First-principles data

* CdN2Si (I-42d), external pressure of 6 GPa: r2SCAN cell volume per atom 11.5 Å³ per atom
* Cs2F5OV (I4mm): r²SCAN+D3(BJ)-ATM lowest optical phonon frequency at Γ (imaginary shown as negative) 64.19 cm-1, mean electronic dielectric constant ε∞ 2.299, mean long-wavelength refractive index 1.516, birefringence Δn (ne − no) 0.031
* ClK3O4 (I4/mmm): HSEsol cell volume per atom 20.2 Å³ per atom
* CuIn3Sr (I4mm): PBEsol (remark: without LO-TO splitting) ω_max(Γ) 195 cm-1
* Mo2Pt2Se7Te (P3m1), keeping the Zr2Pt2Se7Te lattice: r2SCAN magnetic moment per atom 0.35 μ_B/atom
* Cu2HgSiSe2Te2 (C2): PBEsol cell volume per atom 24.6 Å³ per atom
* Ag4CaMgSe8 (I-4): WC computed bandgap energy 0.00 eV
* MgGa2TiO6 (R3), on the lattice of MgAl2TiO6: HSE06 computed bandgap energy 5.36 eV
* Mn6NbTa2V3 (Cmmm), +2% biaxial strain parallel to (010): PBEsol lowest optical phonon frequency at Γ (imaginary shown as negative) 110.3 cm-1
* Mn2NiRh3Sc2 (Fmmm): SevenNet-0 (machine-learned potential) compression modulus 134 GPa
* KBaSeBr (P4/mmm), on the lattice of KBaSeCl: r2SCAN mean distance to the closest neighbouring atom 3.249 Å, average distance from the Br site to its 6 nearest neighbors 3.255 Å
* LiO4RbTe (I-4): r2SCAN average electron effective mass 0.69 m_e
* As2B2GaN (P3m1), external pressure of 3 GPa: HSE06 computed Eg^dir 0.947 eV
* Al8As5Sb3 (R3m): PET-OMAD-S (machine-learned potential) Hill shear modulus 32.04 GPa, E_VRH 81.51 GPa, elastic constant C11 105.8 GPa, elastic constant C12 37.56 GPa, elastic constant C13 32.89 GPa, elastic constant C33 118.1 GPa
* GaHfIrMg (F-43m): r²SCAN-L near-Fermi-level density of states (DOS, window half-width ≈ 0.2 eV) 0.431 states/eV per atom, mean Fermi speed 4.663 10⁵ m/s
* HfAl5 (Cmmm): PBEsol near-Fermi-level density of states (DOS, window half-width ≈ 0.2 eV) 0.528 states/eV per atom
* BaAlCuAs2 (I-4m2): PBEsol cell volume per atom 21.3 Å³ per atom
* Cd2Zr (Fddd): MACE-MPA-0 (machine-learned potential) cell volume per atom 22.3 Å³ per atom
* HgMg3S4 (P-43m), external pressure of 3 GPa: LDA computed Eg^dir 1.906 eV
* Cs2LiNaSe2 (P-4m2): PBEsol cell volume per atom 30.5 Å³ per atom
* IrRh (R-3m): LDA near-Fermi-level density of states (DOS, window half-width ≈ 0.2 eV) 1.095 states/eV per atom, mean Fermi speed 6.315 10⁵ m/s
* PdCuAsSe (P4/nmm): OFR2 near-Fermi-level density of states (DOS, window half-width ≈ 0.2 eV) 0.349 states/eV per atom
* beta-WB (Cmcm), +2.4% uniaxial strain along [010]: PET-OMat-S (machine-learned potential) cell volume per atom 10.6 Å³ per atom; vs experiment: unstrained WB (I41/amd): volume = 10.27 Å³/atom (diffraction)
* CMo (Cmcm), external pressure of 8 GPa: PET-OMAD-S (machine-learned potential) lowest optical phonon frequency at Γ (imaginary shown as negative) 92.79 cm-1